With r²SCAN, we obtain for cubic Cu3 La1 O4 (Pm-3n) a lattice parameter a of 5.742 Å, a theoretical density of 6.905 g/cm3, an average nearest-neighbor distance of 2.087 Å, a min. La–1NN distance of 2.486 Å and a longest La–X distance (X = first-shell neighbor) of 2.486 Å.
With r²SCAN, we obtain for orthorhombic Ge1 Ir1 (Pnma) (at 6 GPa) a lattice parameter a of 5.571 Å, a length of lattice vector b of 3.479 Å, a c of 6.264 Å, a theoretical density of 14.49 g/cm3, an average nearest-neighbor distance of 2.471 Å and a min. Ge–1NN distance of 2.471 Å. In experiments on Ge1 Ir1 (Pnma), a = 5.6, b = 3.494, c = 6.287 Å (295 K, powder X-ray diffraction, on the paper's own axes).
Calculations on orthorhombic Cu2 S2 Se1 Sn1 (Cmc21) with PBEsol yield a lattice parameter a of 11.56 Å, a length of lattice vector b of 6.685 Å, a c of 6.411 Å, a theoretical density of 5.212 g/cm3 and an average nearest-neighbor distance of 2.324 Å.
With rev-vdW-DF2, we obtain for monoclinic As5 Ga1 (Cc) (at 6 GPa) a lattice parameter a of 8.424 Å, a length of lattice vector b of 10.86 Å, a c of 5.338 Å, a theoretical density of 6.390 g/cm3 and an average nearest-neighbor distance of 2.522 Å.
With r²SCAN, we obtain for tetragonal ordered W0.5Mo0.5Pd2 (P4/mmm) a lattice parameter a of 2.752 Å, a c of 11.93 Å, a theoretical density of 12.97 g/cm3, an average nearest-neighbor distance of 2.745 Å, a min. Mo–1NN distance of 2.744 Å and a longest Mo–X distance (X = first-shell neighbor) of 2.752 Å.
With r²SCAN, we obtain for AgAlClBr3 (P1) a lattice parameter a of 5.962 Å, a length of lattice vector b of 6.022 Å, a c of 6.766 Å, a theoretical density of 3.556 g/cm3 and an average nearest-neighbor distance of 2.316 Å.
With PBEsol, we obtain for Sc2In2GaN5 (R3m) (at 20 GPa) a lattice parameter a of 3.118 Å, a c of 37.38 Å, a theoretical density of 7.272 g/cm3 and an average nearest-neighbor distance of 2.169 Å.
With r²SCAN, we obtain for orthorhombic Ge2 Ti1 V1 (Pmm2) (-1.5% biaxial strain in the (100) plane) a lattice parameter a of 2.996 Å, a length of lattice vector b of 4.040 Å, a c of 4.967 Å, a theoretical density of 6.741 g/cm3, an average nearest-neighbor distance of 2.624 Å and a min. V–1NN distance of 2.611 Å.